SCAN predicts that rhombohedral LaYAl2O6 (space group R32, no. 155) (remark: doubtful) has a hole effective mass mh* harmonically averaged over directions of 1.028 m_0.
r²SCAN gives rhombohedral EuHfP2 (space group R-3m, no. 166) (pressurized to 1.5 GPa) a calculated bandgap of 0.00 eV.
WC gives AuCu3-type YTl3 (space group Pm-3m) an average volume per atom of 25.7 Å³ per atom. Measurements on YTl3 (Pm-3m) find a volume of 25.63 Å³/atom (diffraction).
PBE0@PBE gives cinnabar-type HgSe (space group P3221) (+0.5% biaxial strain in the (0001) plane) a calculated bandgap of 1.65 eV. In experiments on unstrained HgSe (F-43m), the band gap is 0.0 eV (zero-gap material).
PBE+D3(BJ) predicts that hexagonal ZrReS2Te2 (space group P-6m2, no. 187) has a near-EF spin polarization of 11.41 %.
LDA gives rhombohedral InBAs2 (space group R3m, no. 160) an average volume per atom of 20.0 Å³ per atom.
r²SCAN gives rhombohedral GeCSi6 (space group R3, no. 146) (-1% isotropic strain within the (0001) plane) a unit-cell parameter a of 8.828 Å, a unit-cell parameter c of 5.644 Å, a density of 3.311 g/cm^3, a nearest-neighbor distance averaged over all atoms of 2.123 Å, a minimum first-shell coordination distance d_min of C of 1.996 Å and a distance from C to its farthest first-shell neighbor of 2.098 Å.
GGA-PBE predicts that rhombohedral IrCo (space group R-3m, no. 166) (under uniaxial strain of +0.8% in the [11-20] direction) (remark: not the ground state) has a magnetic moment per atom of 0.85 μB/atom.
LDA predicts that monoclinic SnZnO2 (space group P2_1/m, no. 11) has a hole effective mass mh* harmonically averaged over directions of 1.418 m_0.
vdW-DF-cx predicts that orthorhombic Sc2InB2N5 (space group Immm, no. 71) has a DOS near EF (about ±0.2 eV) of 0.105 states/eV per atom.
GGA-PBE gives Zn2SSe (space group F-43m) an average volume per atom of 21.8 Å³ per atom.
SevenNet-l3i5+D3(BJ) (machine-learned potential) gives tetragonal RbH8InN4 (space group P4/n, no. 85) (remark: without LO-TO splitting) a highest-frequency Γ mode without LO–TO splitting of 3479 cm^-1.
PBE+D3(BJ) gives rhombohedral InSbI6 (space group R3, no. 146) a me* of 0.89 m_0.
GGA-PBEsol predicts that rhombohedral BAlP2 (space group R3m, no. 160) has an average volume per atom of 15.8 Å³ per atom.
PET-MAD-S 1.6 (machine-learned potential) gives cubic Ca3AsBr3 (space group Pm-3m, no. 221) a B0 of 36 GPa.
GGA-PBEsol predicts that orthorhombic CuSe2 (-0.8% isotropic strain within the (001) plane) has a distance from Se to its farthest first-shell neighbor of 2.524 Å and a lattice strain Δd/d0 of the (001) planes of 0.950 %.
GLLB-SC gives monoclinic HfZr2TiO8 (space group Cm, no. 8) (remark: doubtful) a hole effective mass mh* harmonically averaged over directions of 4.667 m_0.
GGA-PBEsol gives hexagonal ZrWC2 (space group P-6m2, no. 187) (+1% isotropic strain within the (0001) plane) a unit-cell parameter a of 3.065 Å, a unit-cell parameter c of 5.761 Å, a density of 10.60 g/cm^3, a nearest-neighbor distance averaged over all atoms of 2.241 Å, a minimum first-shell coordination distance d_min of Zr of 2.369 Å and a distance from Zr to its farthest first-shell neighbor of 2.369 Å.
SevenNet-0 (machine-learned potential) predicts that tetragonal Ge2HfTiO6 (space group I4mm, no. 107) has a min. optical phonon freq. at Γ (imag. as negative) of -177.6 cm^-1.
GGA-PBE predicts that tetragonal La2RuAlO6 (space group P4/mmm, no. 123) (pressurized to 4 GPa) has a calculated bandgap of 0.00 eV.
LAK predicts that a 2D slab of InB2N3 (in-plane uniaxial ε = +0.75%, ⊥ shortest lattice translation) has an electron affinity (EA) of 1.79 eV.
GGA-PBEsol gives orthorhombic Ti3VSi8 (space group C222, no. 21) (-2% isotropic strain within the (001) plane) an average volume per atom of 13.0 Å³ per atom.
GGA-PBEsol gives hexagonal LaZn2 (space group P6/mmm, no. 191) an average volume per atom of 21.5 Å³ per atom. In the lab, LaZn2 (Imma) shows a volume of 23.00 Å³/atom (diffraction).
GGA-PBEsol gives Ag3In4Sn (space group Pm) a minimum first-shell coordination distance d_min of In of 2.783 Å and a distance from In to its farthest first-shell neighbor of 3.799 Å.